First-principles data

YInN2 in R-3m, rhombohedral; DFT-PBEsol (remark: without LO-TO splitting); highest-frequency Γ mode without LO–TO splitting 544 1/cm
TiSi3O8 in C2/m; DFT-r2SCAN (remark: without LO-TO splitting); highest-frequency Γ mode without LO–TO splitting 912 1/cm
Ba2TiRuO6 in P4/mmm; MACE-MPA-0 (machine-learned potential) (remark: without LO-TO splitting); highest-frequency Γ mode without LO–TO splitting 561 1/cm
In8NAs4Sb3 in P3m1, trigonal; PET-OMat-S (machine-learned potential) (remark: without LO-TO splitting); highest-frequency Γ mode without LO–TO splitting 463 1/cm
CdZn3S4 in P3m1, trigonal, uniaxial strain ∥ [0001]: +0.8%; DFT-PBE (remark: without LO-TO splitting); highest-frequency Γ mode without LO–TO splitting 322 1/cm
Cd5Hg3S7Se in R3m, rhombohedral; Stillinger-Weber (force field) (remark: without LO-TO splitting); highest-frequency Γ mode without LO–TO splitting 378 1/cm
Bi3Te2Se in P3m1, trigonal; GFN1-xTB (tight binding) (remark: without LO-TO splitting); highest-frequency Γ mode without LO–TO splitting 204 1/cm
ZrWGe in P3m1, trigonal; DFT-PBE (remark: without LO-TO splitting); highest-frequency Γ mode without LO–TO splitting 266 1/cm
cubic SrTiO3 in Pm-3m, -3% uniaxial strain along [001], other dimensions held; DFT-PBEsol (remark: without LO-TO splitting); highest-frequency Γ mode without LO–TO splitting 613 1/cm [experiment: unstrained SrTiO3 (cubic perovskite, Pm-3m): highest zone-centre phonon 546 cm⁻¹ (earlier experimental reports)]
RhPd in P4/mmm, tetragonal; DFT-PBE (remark: without LO-TO splitting); highest-frequency Γ mode without LO–TO splitting 219 1/cm
Ni9Ga3C in P4/mmm, tetragonal; PET-OMat-S (machine-learned potential) (remark: without LO-TO splitting); highest-frequency Γ mode without LO–TO splitting 676 1/cm
Al4PAs3 in Amm2; PET-MAD-S 1.6 (machine-learned potential) (remark: without LO-TO splitting); highest-frequency Γ mode without LO–TO splitting 395 1/cm